Computed values

formula & space group & case & method & result & observed \\
\hline
trigonal Tl3Cu2SnBr9 & P-3m1 & - & r2SCAN+rVV10 & thallium 6s density of states at the Fermi energy per eV per thallium atom 0.001; thallium 6p density of states at the Fermi energy per eV per thallium atom 0.003; copper 3d density of states at the Fermi energy per eV per copper atom 0.76; tin 5s density of states at the Fermi energy per eV per tin atom 0.15; tin 5p density of states at the Fermi energy per eV per tin atom 0.063; bromine 4p density of states at the Fermi energy per eV per bromine atom 0.16 & - \\
Tl5IBr4 & I4/mmm & - & r2SCAN+rVV10 & average Bader volume of Tl 33.2 Å3; average Bader volume of I 46.6 Å3; average Bader volume of Br 39.9 Å3 & - \\
tetragonal NbNi6Al & P4/mmm & - & r2SCAN & ħω_p (intraband, unscreened) 2.27 eV; minimum unscreened ħω_p over polarizations 2.03 eV; lowest plasmon energy 16.56 eV; plasmonic quality factor −ε1/ε2 at 633 nm 0.26; solar absorptance at zero transmittance 36 %; luminous transmittance T_lum for a 10 nm thin film 15 % & - \\
monoclinic Na2MgMn2O6 & C2/m & - & r2SCAN+U & Nv at 300 K 1e+20 per cm³; E(VB) − E(VB−1) in the spin channel of the valence-band maximum 0.23 eV; depth of the opposite-spin valence-band top below the VBM 0.37 eV & - \\
orthorhombic V12CrSi3 & Pmmm & - & r2SCAN & plasma frequency 2.21 eV; rms Fermi velocity ⟨v_F²⟩^(1/2) 1.54 ×10⁵ m/s; ρ·λ 17.0 ×10⁻¹⁶ Ω m²; lowest plasma frequency ωp 2.08 eV; largest principal plasma frequency 2.39 eV; ρλ along the most favorable axis 15.0 ×10⁻¹⁶ Ω m² & - \\
tetragonal ScCo2P2 & I4/mmm & - & r2SCAN & average Bader volume of Sc 10.4 Å3; average Bader volume of Co 11.1 Å3; average Bader volume of P 15.4 Å3 & - \\
ZrTiAsP & P-6m2 & - & r2SCAN & Zr 4d orbital occupancy per atom 3.1; occupied Zr 4d band center relative to the Fermi level -3.06 eV; Ti 3d orbital occupancy per atom 2.9; occupied Ti 3d band center relative to the Fermi level -2.52 eV; As 4s orbital occupancy per atom 1.6; occupied As 4s band center relative to the Fermi level -11.25 eV & - \\
tetragonal Sr5GaGe2 & I4/mcm & - & r2SCAN & g(EF) 0.35 per eV per atom & - \\
K2S2O6 & P321 & - & r2SCAN & volume 17.4 A^3/atom & volume = 17.40 Å³/atom (diffraction) \\
monoclinic (H3O)2UF6 & C2/m & - & r2SCAN+rVV10 shifted to the HSE06 gap & refractive index at 589 nm for light polarized at 29° to a 1.42; refractive index nb at 589 nm 1.45; n(589 nm) at 46° from c 1.48 & - \\
monoclinic Ba3Pu4O12 & C2/m & - & r2SCAN+U & Pu–O nearest-neighbor distance 2.12 Å; Ba–O nearest-neighbor distance 2.82 Å & - \\
orthorhombic CrRuP & Pnma & - & r2SCAN & Pugh's ratio B/G 1.70; longitudinal sound velocity 6.65 km s⁻¹; transverse speed of sound 3.82 km s⁻¹; Debye velocity 4.24 km s⁻¹; Debye temperature TD 532 K; minimum lattice contribution to the thermal conductivity 1.4 W/m-K & - \\
orthorhombic HfCrSi2 & Pbam & - & r2SCAN & net magnetic moment μ 0.05 Bohr magnetons per atom & - \\
triclinic HgC12N6H8Cl2 & P-1 & - & r2SCAN+rVV10 shifted to the HSE06 gap & calculated offset of the absorption onset above the band gap 0.03 eV; optical absorption edge at 10 μm⁻¹ (direct transitions only) 3.94 eV; linear absorption coefficient (direct transitions, 589 nm) 0.00 per μm; ideal solar conversion efficiency of a 0.5 micron thick PV cell without phonon-assisted absorption 9.1 % & - \\
triclinic C10H12N2O4S & P-1 & - & r2SCAN with spin–orbit coupling & spin splitting of the valence band 0.00 meV; spin-splitting parameter α of the valence band 0.00 eV Å; CB spin splitting 0.00 meV; CB spin-splitting coefficient α 0.00 eV Å & - \\
orthorhombic Cu3FeO6 & Cmmm & - & r2SCAN+U & formation energy relative to the convex hull 154 meV atom⁻¹; mass density 5.76 g/cm³ & - \\
monoclinic Zn2BeCl6 & C2/c & - & r2SCAN+rVV10 & formation energy relative to the convex hull 19 meV atom⁻¹; atomization energy per atom 3.18 eV/atom; mass density 2.73 g/cm³ & - \\
rhombohedral NaLa2SbO6 & R-3 & 121Sb Mössbauer spectrum & r2SCAN & isomer shift (IS) at the Sb site relative to InSb 8.26 mm/s; nuclear quadrupole coupling constant of antimony 0.07 mm/s; principal component of the electric field gradient at the antimony site -0.165 ×10²¹ V/m²; quadrupole asymmetry parameter for antimony 0.00 & - \\
monoclinic CuNiI4 & C2 & - & r2SCAN+U+rVV10 & net magnetic moment μ 0.20 Bohr magnetons per atom & - \\
monoclinic C8H14CuO12 & P21 & - & HSE06 & calculated lowest direct bandgap 4.61 eV & - \\
cubic YVF6 & Fm-3m & - & r2SCAN+U & mean Bader effective charge QB of Y 2.44 e; mean Bader effective charge QB of V 2.18 e; mean Bader effective charge QB of F -0.77 e & - \\
tetragonal FeCuSb & P4/nmm & - & r2SCAN & iron 3d density of states at the Fermi energy per eV per iron atom 0.52; copper 3d density of states at the Fermi energy per eV per copper atom 0.13; antimony 5s density of states at the Fermi energy per eV per antimony atom 0.041; antimony 5p density of states at the Fermi energy per eV per antimony atom 0.34 & - \\
La2CrSbO7 & Imma & - & r2SCAN+U & volume magnetization μ0M 0.24 T & - \\
orthorhombic ScPd4Pt & Cmmm & - & r2SCAN & ħω_p (intraband, unscreened) 4.31 eV; minimum unscreened ħω_p over polarizations 4.18 eV; lowest plasmon energy 8.67 eV; plasmonic quality factor −ε1/ε2 at 633 nm 0.06; solar absorptance at zero transmittance 38 %; luminous transmittance T_lum for a 10 nm thin film 19 % & - \\